Computed values

Task: estimate the HSE06 result for trigonal SrMg$_2$P$_2$ in P-3m1.
Answer: calculated least direct gap 2.99 eV

Q: What does HSE06 give for fergusonite gadolinium niobate?
A: The calculated least direct gap is 5.38 eV.
As measured, it has a band gap of 4.93 eV (monoclinic fergusonite, powder, UV-vis diffuse reflectance).

Task: estimate the HSE06 result for La2Be2O5 in C2/c.
Answer: calculated least direct gap 5.70 eV

Q: What does HSE06 give for tetragonal Ga$_4$SiSb$_2$Te in I-42m?
A: The calculated least direct gap is 1.22 eV.

Task: estimate the r2SCAN+rVV10 result for orthorhombic Au$_2$(SeO$_3$)$_2$(SeO$_4$) in Cmc2$_1$.
Answer: calculated least direct gap 1.52 eV and calculated band gap with spin-orbit coupling 1.48 eV

Q: What does HSE06 give for monoclinic BaCaFeN$_2$ in C2/m?
A: The calculated least direct gap is 1.73 eV.

Task: estimate the HSE06 result for trigonal GeAs$_4$Te$_7$ in P-3m1.
Answer: calculated least direct gap 0.64 eV

Task: estimate the r2SCAN0 result for K2NiF4-type dicalcium silicate.
Answer: calculated least direct gap 8.10 eV, density 3.93 g/cm³ and energy above competing phases 153 meV/atom
Measurements on Ca2SiO4 (larnite (β), P21/c) find a density of 3.28 g/cm³ (measured specific gravity).

Task: estimate the HSE06 result for Li2NiO2 in P-3m1.
Answer: calculated least direct gap 5.37 eV, density 4.20 g/cm³ and energy above competing phases -2 meV/atom

Q: What does HSE06 give for orthorhombic scandium niobate in Cmmm?
A: The calculated least direct gap is 3.73 eV.
In experiments on ScNbO4 (monoclinic wolframite-type, P2/c), the band gap is 4.8 eV (powder, UV-vis diffuse reflectance).

Task: estimate the HSE06 result for tetragonal Ba$_3$Sc$_2$O$_6$ in I4/mmm.
Answer: calculated least direct gap 3.42 eV